ZrFe2Zn20 (Fd-3m): theory against experiment

Lattice constant a. Calculations give 13.73 Å with DFT (r2SCAN). Experiment gives 13.941 Å (polycrystal, powder X-ray diffraction).